Calculated properties

AuIrS$_2$ (R$\bar{3}$m) / HSE / calculated minimum direct energy gap: 2.533 eV
wurtzite aluminum nitride (P6$_3$mc), uniaxial strain ∥ [0001]: -2% / r²SCAN / length of lattice vector a: 3.118 Å / unit-cell parameter c: 4.876 Å / ρ: 3.316 g/cm^3 / average nearest-neighbor distance ⟨d$_{NN}$⟩: 1.883 Å / shortest bond length from N to its first coordination sphere: 1.883 Å / longest N–neighbour distance in the first coordination sphere: 1.885 Å [expt.: unstrained AlN (hexagonal, P63mc): density = 3.255 g/cm³ (298 K); unstrained AlN (wurtzite, P63mc): a = 3.112, c = 4.982 Å]
Ta$_2$Al (P$\bar{6}$2m) / r²SCAN / lowest zone-center optical phonon frequency (negative if imaginary): -79.53 1/cm
Mg$_4$Sn$_3$GeN$_8$ (P1) / GGA-PBEsol / cell volume per atom: 13.4 A^3/atom
gallium nitride (GaN) (R3m) / GGA-PBEsol (remark: without LO-TO splitting) / highest Γ-point phonon frequency: 703 1/cm [expt.: GaN (F-43m): highest zone-centre phonon = 552 cm⁻¹]
YbNi4Cd (F-43m) / r2SCAN+SOC / D(E) averaged from about 0.2 eV below to about 0.2 eV above E$_F$: 2.851 states/eV per atom
Ca$_2$CdO$_3$ (P$\bar{3}$m1) / HSE / calculated minimum direct energy gap: 4.132 eV
ordered Mg$_{0.75}$Zn$_{0.25}$O (Cmmm), 4 GPa / r²SCAN / cell volume per atom: 9.2 A^3/atom
germanium monoxide (GeO) (Pmn2$_1$) / HSE / calculated energy gap: 1.56 eV
Cd$_3$Ga$_3$Sb$_3$Se$_2$S (Cm) / GGA-PBEsol (remark: doubtful: it relaxed to a cell whose proportions differ from the given one's by over 8%) / cell volume per atom: 27.7 A^3/atom
B2 TiRu, sheared by +6.75% between the [001] and [110] axes / HSE / D(E) averaged from about 0.2 eV below to about 0.2 eV above E$_F$: 0.163 states/eV per atom / average Fermi velocity: 8.208 10⁵ m/s / total energy per atom referenced to zero strain: 22.80 meV atom⁻¹ / σ$_{shear}$: 7.602 GPa
weberite-type La$_3$TaO$_7$, uniaxial strain ∥ [100]: +0.5% / r²SCAN / cell volume per atom: 15.0 A^3/atom
In$_4$PAs$_2$Sb (P$\bar{4}$m2) / GGA-PBEsol / K$_0$: 54 GPa
Sc2N (I41/amd) / GGA-PBEsol / D(E) averaged from about 0.2 eV below to about 0.2 eV above E$_F$: 0.982 states/eV per atom / polycrystalline shear modulus in the Voigt-Reuss-Hill approximation: 79.30 GPa / Hill-averaged Young's modulus: 194.7 GPa / c$_{11}$: 238.3 GPa / c$_{12}$: 66.23 GPa / c$_{13}$: 77.05 GPa
Ba$_5$V$_4$O$_{15}$ (P$\bar{3}$m1) / GGA-PBEsol / K$_0$: 112 GPa
TaW$_3$C$_2$N$_2$ (P3m1) / rev-vdW-DF2 / D(E) averaged from about 0.2 eV below to about 0.2 eV above E$_F$: 0.311 states/eV per atom
Be$_2$Hg$_2$ZnS$_5$ (I$\bar{4}$m2) / GGA-PBEsol / ΔH$_f$: -0.62 eV atom⁻¹
Zr$_2$N (P$\bar{3}$m1) / SevenNet-0 (machine-learned potential) / cell volume per atom: 16.5 A^3/atom
BaHgAsH (P4/nmm), -1.5% biaxial strain parallel to (001) / r²SCAN / lowest zone-center optical phonon frequency (negative if imaginary): 12.64 1/cm
ZrTiSi (P$\bar{6}$2m) / GGA-PBEsol / ΔH$_f$: -0.86 eV atom⁻¹
Si$_5$CGe$_4$ (R3m), uniaxial strain ∥ [0001]: -2% / GGA-PBEsol / cell volume per atom: 18.8 A^3/atom
NbWSe$_4$ (P2/m), lattice parameters set to NbWS$_4$ values / r2SCAN+rVV10 / D(E) averaged from about 0.2 eV below to about 0.2 eV above E$_F$: 0.470 states/eV per atom
YNi$_4$Si (Cmmm) / GGA-PBEsol / cell volume per atom: 13.1 A^3/atom
ordered Hg$_{0.2}$Zn$_{0.8}$Te (R3m), 2 GPa / Stillinger-Weber (force field) / cell volume per atom: 28.3 A^3/atom